First-principles data

Nb2IrCo3 (P63/mmc)
functional: GGA-PBEsol
density of states within about 0.4 eV of the Fermi level: 1.296 states/eV per atom

Ni9PtFe2 (#65)
functional: GGA-PBEsol
volume: 11.0 Å³ per atom

Ir2Ba (#212)
functional: GGA-PBEsol
Poisson's ratio (Hill average): 0.385
longitudinal speed of sound in a polycrystal: 3.491 km/s
transverse speed of sound in a polycrystal: 1.509 km/s
elastic Debye temperature: 173.7 K
measured: Ir2Ba (Fd-3m): Debye temperature 147 K (polycrystal, calorimetric, T³ term of the low-temperature heat capacity)

Pd3Ta (#11), (100) slab, 9.5 Å film
functional: r²SCAN
mean distance to the nearest neighbour: 2.675 Å
distance between the film's outermost nuclei: 8.258 Å
shortest distance between two atoms: 2.595 Å

YSc2GaN4 (R3m), neutral Y-on-Sc antisite (site 3 of 4), 48-atom cell, from the pure elements
functional: r2SCAN+D3(BJ)
defect formation energy: 0.58 eV

NiRhCaSi2 (#119), neutral O in an interstitial position, 25-atom cell
functional: r²SCAN
largest shift of a host atom: 0.315 Å

ordered Cs0.5K0.5C (#62), (010) slab, 11.7 Å film
functional: GGA-PBEsol
remark: doubtful: the cell isn't fully relaxed
ionization potential: 3.38 eV

W2TaB4 (#71)
functional: GGA-PBEsol
remark: doubtful: it relaxed to a cell whose proportions differ from the given one's by over 8%
density of states within about 0.4 eV of the Fermi level: 0.313 states/eV per atom

BaIrIn4 (Pmma), Al substituting for In (next to 2 Ir), 1 in 16
functional: GGA-PBEsol
density of states within about 0.4 eV of the Fermi level: 0.366 states/eV per atom

SeO2 (#19), In dopant on a Se site, 1 in 8
functional: DD-r2SCANH
theoretical gap between filled and empty levels: 2.710 eV
net spin moment of the cell: 1 μB
largest spin moment on one atom: 0.251 μB

MgAuBiTe3 (P21/m), Na substituting for Mg, 1 in 4
functional: DFT-LDA
remark: doubtful: it includes the strain energy of another functional's geometry
substitution energy: 0.10 eV

NiO2F (C2221), (110) surface, 11.9 Å film
functional: GGA-PBEsol
density of states within about 0.2 eV of the Fermi level: 0.463 states/eV per atom
spin polarisation near the Fermi level: 12.13 %
largest spin moment on one atom: 0.827 μB

Ag2Pd5 (#15), (001) slab, 3.6 Å film
functional: r2SCAN+SOC
work function: 4.55 eV

Mo2Ta5 (#166), (0001) slab, 6.5 Å film
functional: EAM (force field)
surface energy: 2.78 J/m²

Co6Al5Ge (Cmmm)
functional: r²SCAN
density of states within about 0.4 eV of the Fermi level: 0.405 states/eV per atom
spin polarisation near the Fermi level: 47.86 %
largest spin moment on one atom: 0.537 μB

PdPt4Ru (#123)
functional: GGA-PBEsol
lattice constant a: 2.734 Å
lattice constant c: 11.75 Å
density: 18.68 g/cm³
mean distance to the nearest neighbour: 2.709 Å
mean distance from Pt to its 12 nearest neighbours: 2.753 Å

CuGeP2 (I-42d), (110) surface, 3.7 Å film
functional: HSE
theoretical band gap: 0.00 eV

ordered PtS0.75Se1.25 (#8)
functional: rVV10
density of states within about 0.4 eV of the Fermi level: 0.238 states/eV per atom

CoTaZrSi2 (#119)
functional: PBEsol+DMFT
largest lasting moment of a d shell in the paramagnet: 0.644 μB
largest instantaneous moment of a d shell: 1.526 μB

ReMo3S4Se4 (#156)
functional: optB88-vdW
density of states within about 0.4 eV of the Fermi level: 0.345 states/eV per atom

ZrSnTe4 (Imma), neutral Sn-on-Te antisite (next to 1 Sn and 2 Zr), 24-atom cell
functional: r²SCAN
mean outward shift of the defect site's first shell of neighbours: 0.226 Å
largest shift of a host atom: 0.335 Å

Ba3Hf2BiO9 (P-3), Eu substituting for Ba (site 2 of 2), 1 in 9
functional: MACE-MPA-0 (machine-learned potential)
substitution energy: 0.08 eV

MgZnSn2As4 (I-4), Pb substituting for Sn (site 1 of 2), 1 in 10
functional: GGA-PBEsol
substitution energy: 0.69 eV

InAu6Ag2Sb (#5)
functional: PET-OMat-S (machine-learned potential)
bulk modulus: 99 GPa